First-principles data

Task: estimate the MACE-MPA-0+D3(BJ) (machine-learned potential) result for a sheet of NbSe2IBr in P-1 (4 layers).
Answer: cleaving energy 0.44 J m⁻²

Task: estimate the optPBE-vdW result for Ag substituting for Pd (14-fold site) in Pd3Si in I-4 (4.17% Ag).
Answer: DOS within ~0.4 eV of E_F 0.421 states/eV per atom

Q: What does PBEsol give for Co substituting for Cu (site 1 of 2) in Ba2YCu4O8 in Cmmm (25% Co)?
A: The DOS within ~0.4 eV of E_F is 0.335 states/eV per atom and the degree of spin polarisation around E_F is -36.46 %.

Task: estimate the r2SCAN result for a (110)-oriented slab of Ga₂NP (ca. 9 Å thick, in the ordered crystal's own setting).
Answer: valence band maximum below the vacuum level 5.55 eV

Q: What does HSE06 give for Ga2AlP2As in Pmm2?
A: The calculated max. energy gap near E_F is 1.958 eV and the calculated HOMO-LUMO energy gap ΔE_HL is 1.958 eV.

Task: estimate the r2SCAN result for substitutional Y on the In site (Y_In) in a sheet of indium trichloride (1-in-8 replacement).
Answer: cell parameter a 6.516 Å, distance between the outermost atomic planes 2.983 Å, avg. dopant–NN distance (6 neighbors) 2.646 Å and change in the in-plane area per atom 1.532 %

Q: What does mBEEF give for SnInAg₆ in #187 (remark: doubtful)?
A: The DOS within ~0.4 eV of E_F is 0.252 states/eV per atom.

Task: estimate the r²SCAN+D4+SOC result for neutral Al on the As site (Al_As) (next to 1 Al and 3 Ga) in Al₂Ga₅As₃Sb₄ in #44 (28 atoms per supercell, pure elements as reference) (remark: doubtful: it includes the strain energy of another functional's geometry).
Answer: ΔE_f 2.59 eV

Q: What does LDA give for the (112̄0) face of AuSrP in #187 (film thickness 4.3 Å)?
A: The calculated energy gap is 0.74 eV.

Q: What does r2SCAN give for MgHfNi2Bi2 in I-42d?
A: The average volume per atom is 19.9 Å^3/atom.

Task: estimate the HSE06 result for substitutional N on the O site (N_O) (site 4 of 5) in sodium triniobate in #59 (1-in-32 replacement) (remark: doubtful: it includes the strain energy of another functional's geometry).
Answer: substitution energy 4.98 eV

Task: estimate the r²SCAN+D3(BJ) result for substitutional vanadium on the W site (site 2 of 2) in MoWS₃Se in #187 (1-in-6 replacement).
Answer: substitution energy -0.18 eV

Q: What does SG4 give for a (110)-oriented slab of BiGaPt₂Hf₂ (approximately 9 Å thick, with P on the outermost Bi sites)?
A: The WF is 4.05 eV.

Task: estimate the r2SCAN result for substitutional Sn on the In site (Sn_In) (site 2 of 3) in Al₂GaIn₃As₆ in #8 (1-in-9 replacement).
Answer: cell parameter a 13.87 Å, lattice parameter b 4.167 Å, unit-cell edge length c 11.82 Å, avg. dopant–NN distance (4 neighbors) 2.678 Å and change in cell volume per atom 0.892 %

Task: estimate the PBEsol result for Mg₂TeSe in #123.
Answer: photon energy at which the absorption coefficient reaches 10 μm⁻¹ 2.902 eV, R(589 nm) 28.34 %, refractive index at 589 nm 3.276, 589 nm extinction coefficient 0.019, refractive index at 193 nm 1.750 and 193 nm extinction coefficient 2.781

Task: estimate the r2SCAN result for substitutional Pb on the Mo site (Pb_Mo) in wolframite-type magnesium molybdate in #13 (1-in-4 replacement).
Answer: calculated max. energy gap near E_F 1.828 eV and calculated HOMO-LUMO energy gap ΔE_HL 0.669 eV
As measured, MgMoO4 (C2/m) has an optical gap of 4.97 eV (the energy at which the edge's Urbach tails converge, from 100 to 500 K, by optical absorption, on a single crystal).

Q: What does PBEsol give for the (112̄0) face of bismuth indate in #161 (film thickness 11.7 Å)?
A: The E_vac − E_CBM is 3.77 eV.

Task: estimate the SOGGA result for Ba2As in Fm-3m.
Answer: DOS within ~0.4 eV of E_F 0.779 states/eV per atom

Q: What does PBEsol give for Zn₂Ni₉Ta in #123?
A: The DOS within ~0.4 eV of E_F is 0.976 states/eV per atom, the degree of spin polarisation around E_F is -27.72 % and the highest spin moment of any atom is 0.400 μ_B.

Task: estimate the SevenNet-l3i5 (machine-learned potential) result for substitutional Sn on the As site (Sn_As) in ZnBeGe₂As₄ in #121 (1-in-16 replacement).
Answer: substitution energy 0.93 eV

Q: What does r2SCAN give for In₂CuAgTe₄ in #121?
A: The average volume per atom is 32.1 Å^3/atom.

Task: estimate the PBEsol result for neutral Pt on the Al site (Pt_Al) in Al₃PtTa₂ in #166 (24 atoms per supercell, pure elements as reference).
Answer: ΔE_f -0.11 eV

Task: estimate the r2SCAN result for the (010) face of Nb₂HfP in #63 (film thickness 4.9 Å) (remark: doubtful).
Answer: DOS within ~0.2 eV of E_F 1.075 states/eV per atom

Q: What does HSE12 give for the (100) face of titanium orthosilicate in #113 (film thickness 4.4 Å)?
A: The E_vac − E_CBM is 3.99 eV.

Q: What does r2SCAN give for a neutral missing Mg atom (V_Mg) (next to 2 Al and 10 Mg) in SnAlMg₁₄ in #149 (48 atoms per supercell, pure elements as reference)?
A: The ΔE_f is 0.77 eV.

Q: What does HSE06 give for Sn₃In₃Sr₂BaH₃ in #146?
A: The average volume per atom is 25.5 Å^3/atom.

Task: estimate the PET-OMAD-S (machine-learned potential) result for a neutral missing Mg atom (V_Mg) in AgPd₂Mg in #123 (32 atoms per supercell, pure elements as reference).
Answer: ΔE_f 3.19 eV

Q: What does HSE06 give for VPt6Pd in P4/mmm?
A: The DOS within ~0.4 eV of E_F is 0.719 states/eV per atom.

Q: What does HSE06 give for substitutional Pb on the In site (Pb_In) in InLa₃O₆ in #36 (1-in-4 replacement)?
A: The calculated max. energy gap near E_F is 1.531 eV, the calculated HOMO-LUMO energy gap ΔE_HL is 1.467 eV, the total spin moment per cell is 1 μ_B and the highest spin moment of any atom is 0.291 μ_B.

Task: estimate the OFR2 result for a neutral C interstitial in LaSc2NO2 in P-3m1 (54-atom cell).
Answer: DOS within ~0.4 eV of E_F 0.227 states/eV per atom

Q: What does PBEsol give for Zr substituting for Ta (site 3 of 3) in Ta3NbMo4 in P4/mmm (1 in 12)?
A: The DOS within ~0.4 eV of E_F is 0.732 states/eV per atom.

Q: What does r2SCAN give for neutral Y on the Ba site (Y_Ba) in Bi₄Ag₃YBa₂ in #115 (cell size N_atoms = 30)?
A: The DOS within ~0.4 eV of E_F is 0.407 states/eV per atom.